Simulation summary

With MACE-MPA-0 (machine-learned potential), we obtain for Sc2GeSiO7 (No. 8) a mean atomic volume of 12.3 Å^3/atom.
Calculations on SnGeSi2O8 (Pmmm) with GGA-PBEsol yield a unit cell dimension a of 2.870 Å, a cell length b of 6.191 Å, a lattice parameter c of 6.297 Å, a calculated density of 5.573 g/cm³ and an average nearest-neighbor distance of 1.826 Å.
Calculations on Ga3PAsSb (No. 156) (using the In3PAsSb cell parameters) with PET-OMat-S (machine-learned potential) yield a lowest Γ-point phonon frequency excluding acoustic modes (imaginary reported as negative) of 48.21 cm⁻¹.
Calculations on ScKBr4 (No. 65) with PBE0 yield a computed electronic band gap of 4.53 eV.
Calculations on BiTl2SbTe4 (No. 12) (under uniaxial strain of +0.75% in the [100] direction) with PET-OMat-S (machine-learned potential) yield a mean atomic volume of 36.0 Å^3/atom.
As measured, unstrained MnCoGe (Ni2In type, P63/mmc) has a saturation moment per atom of 0.92 μB (approximate). Calculations on MnCoGe (P63/mmc) (+2% biaxial strain in the (0001) plane) with GGA-PBEsol yield a magnetization M of 0.99 μB per atom.
With PET-MAD-S 1.6 (machine-learned potential), we obtain for Sc4YN5 (No. 87) ((110) in-plane biaxial strain of +2%) a mean atomic volume of 12.4 Å^3/atom.
Experiment gives ZrN (Fm-3m) a formation enthalpy of -87 kcal/mol (298 K). With DFT-LDA, we obtain for ZrN (No. 194) (remark: doubtful: it includes the strain energy of another functional's geometry) a formation energy from the elements of -2.12 eV atom⁻¹.
Calculations on LaYCo4P4 (C2/m) (spins ferromagnetic) with GGA-PBE yield a mean atomic volume of 14.6 Å^3/atom.
With PET-OMAD-S (machine-learned potential), we obtain for Sn2In2Au (No. 139) a bulk modulus K of 54 GPa.
Measurements on InSe (P63/mmc) find a = 4, c = 16.62 Å (β, exfoliated flakes, X-ray diffraction) and a density of 5.55 g/cm³ (hexagonal). With PBE+D3(BJ), we obtain for β-InSe a unit cell dimension a of 4.020 Å, a lattice parameter c of 16.71 Å, a calculated density of 5.504 g/cm³ and an average nearest-neighbor distance of 2.655 Å.
With r2SCANh, we obtain for NaLuBiI (P4/mmm) a computed electronic band gap of 0.61 eV.
With rev-vdW-DF2, we obtain for Ga2PI (No. 156) a calculated density of 3.997 g/cm³, an average nearest-neighbor distance of 2.646 Å, a unit cell dimension a of 3.933 Å, a lattice parameter c of 36.88 Å and a mean distance between the iodine site and the 3 closest atoms of 2.947 Å.
Calculations on Pt2SSe3 (Pm) with r2SCAN+rVV10 yield an electronic DOS in a window of about ±0.4 eV centered on the Fermi energy of 0.179 states/eV per atom.
With GGA-PBE, we obtain for ordered CuS0.25Se0.25Te0.5 (No. 156) a formation energy from the elements of -0.08 eV atom⁻¹.
With GGA-PBE, we obtain for hexagonal MnTe (remark: doubtful) an electronic DOS in a window of about ±0.2 eV centered on the Fermi energy of 0.124 states/eV per atom.
In experiments on PbHfO3 (perovskite, Pbam), the band gap is 3.4 eV (optical measurement). With B3LYP, we obtain for cubic PbHfO3 (Pm-3m) a computed lowest direct bandgap of 3.996 eV.
With GGA-PBEsol, we obtain for ordered W0.75Mo0.25O3 (No. 107) (under uniaxial strain of +0.8% in the [001] direction) (remark: doubtful) a directionally averaged hole effective mass (harmonic mean) of 1.638 m₀.
With r2SCAN+SOC, we obtain for PdKCsBr4 (No. 47) (remark: without LO-TO splitting) an ω_max(Γ) of 244 cm⁻¹.
With PBE+D3, we obtain for Li2MgSi2O6 (R-3) (at 12 GPa) an average electron effective mass of 0.52 m₀.
Calculations on Ni3CoTa4Si4 (No. 6) with GGA-PBEsol (remark: doubtful: it includes the strain energy of another functional's geometry) yield a formation energy from the elements of -0.74 eV atom⁻¹.
Calculations on YVZr2 (P3m1) with MACE-MPA-0 (machine-learned potential) yield a formation energy from the elements of 0.28 eV atom⁻¹.
With GGA-PBE, we obtain for La2SSe2 (P-6m2) (-1% biaxial strain in the (10-10) plane) (remark: without LO-TO splitting) an ω_max(Γ) of 306 cm⁻¹.
Calculations on MgGeN2 (No. 156) with DFT-LDA (remark: doubtful; without LO-TO splitting) yield an ω_max(Γ) of 835 cm⁻¹.
Calculations on ordered Na0.5Li2.5As (No. 156) with DFT-LDA yield a Debye temperature from elastic constants of 427.6 K.
With r²SCAN, we obtain for Sn2Cu3Ag3 (No. 187) (under uniaxial strain of -2.4% in the [1-100] direction) a mean atomic volume of 16.5 Å^3/atom.
With Tersoff (force field), we obtain for ordered Ge0.75Si0.25 (No. 160) ((10-10) biaxial strain, ε∥ = -3%, ε⊥ = 0) a lowest Γ-point phonon frequency excluding acoustic modes (imaginary reported as negative) of 115.6 cm⁻¹.
Calculations on ordered Si0.5Ge0.5 (No. 51) with r²SCAN yield a formation energy from the elements of 0.01 eV atom⁻¹.
With GGA-PBE, we obtain for wurtzite CuI (P63mc) a lowest Γ-point phonon frequency excluding acoustic modes (imaginary reported as negative) of 36.56 cm⁻¹.
Calculations on Al2RuCo (No. 225) with GGA-PBE yield a Hill-averaged Poisson ratio of 0.255, a vL (polycrystal) of 6.954 km s⁻¹, a transverse acoustic velocity vT in polycrystalline form of 3.990 km s⁻¹ and a Debye temperature from elastic constants of 566.4 K.
With r²SCAN, we obtain for PbSn6Si3 (No. 8) (under uniaxial strain of -3% in the [100] direction) a mean atomic volume of 30.1 Å^3/atom.
Calculations on Ag2Ga2Se3Te (P3m1) with PBE+D3(BJ) yield a mean atomic volume of 27.1 Å^3/atom.